Cd1 Mg9 O20 Zn10 [Pm, No. 6] was studied in DD-r2SCANH with spin-orbit coupling, where its computed band gap Eg equals 4.8 eV.
Within HSE, Lu1 O5 W1 [C2/c, No. 15] is found to have a computed band gap Eg of 3.1 eV.
As3 Cs5 O10 [P2₁2₁2₁, No. 19] was studied in HSE, where its computed band gap Eg equals 5.3 eV.
Within r2SCANh, As1 Ge6 O24 Rh1 Zn8 [P1̄, No. 2] (without spin polarization) is found to have a computed band gap Eg of 2.5 eV.
Within HSE, La2TeO6 [P321] is found to have a computed band gap Eg of 4.7 eV. Measurements on La2TeO6 (P212121) find an optical gap of 4.3 eV (roughly, at an unstated temperature, from a diffuse-reflectance Tauc plot, on a powder).
S1 Se1 V1 [F4̄3m, No. 216] was studied in r²SCAN, where its computed band gap Eg equals 0.0 eV.
Ca2 O4 Ti1 [Pbam, No. 55] was studied in HSE, where its computed band gap Eg equals 4.3 eV.
C16 Ca15 N32 Sn1 [R3̄m, No. 166] was studied in B3LYP, where its computed band gap Eg equals 4.3 eV.
Ca1 S2 Sr1 [R3̄m, No. 166] was studied in HSE, where its computed band gap Eg equals 3.4 eV.
Within r2SCANh, Mg7Be8GaS16 [P2] is found to have a computed band gap Eg of 1.8 eV.
Cu₁₈In₉Ga₈CmO₃₆ [P3̄m1, No. 164] was studied in HSE, where its computed band gap Eg equals 1.9 eV.
Within HSE, Al1 Bi1 O5 Si1 [P2₁/c, No. 14] is found to have a computed band gap Eg of 5.3 eV.
Within r²SCAN, Hf27 Li9 N32 [R3̄m, No. 166] is found to have a computed band gap Eg of 0.0 eV.
Within HSE, TlAlAs2S5 [P1] is found to have a computed band gap Eg of 2.5 eV.
Ac1 H2 K1 N2 [Cm, No. 8] was studied in DD-r2SCANH with spin-orbit coupling, where its computed band gap Eg equals 3.6 eV.
Within HSE, K2 Na4 O15 Sr12 [P3̄m1, No. 164] is found to have a computed band gap Eg of 2.5 eV.
Within HSE, Ba1 F6 Pb2 [I4/mmm, No. 139] is found to have a computed band gap Eg of 5.5 eV.
Al2 C3 N6 [R3̄c, No. 167] was studied in r²SCAN, where its computed band gap Eg equals 3.4 eV.
Gd3 H2 N3 O1 Si1 [Cmc2₁, No. 36] was studied in HSE, where its computed band gap Eg equals 2.5 eV.
Within HSE06 with spin-orbit coupling, B1 magnesium selenide is found to have a computed band gap Eg of 2.5 eV. Experiment gives MgSe (zincblende, F-43m) a band gap of 4.0 eV.
Within HSE, MoTe2 [P-62c] is found to have a computed band gap Eg of 1.5 eV. Measurements on MoTe2 (P63/mmc) find a band gap of 0.94 eV (room-temperature photoluminescence).
Ca7 F2 H12 [C2/m, No. 12] was studied in HSE, where its computed band gap Eg equals 2.5 eV.
Within r²SCAN, Ca7WO7 [P4/nmm] is found to have a computed band gap Eg of 0.0 eV.
Within r²SCAN, Cu1 O4 Pt3 [Cmmm, No. 65] is found to have a computed band gap Eg of 0.0 eV.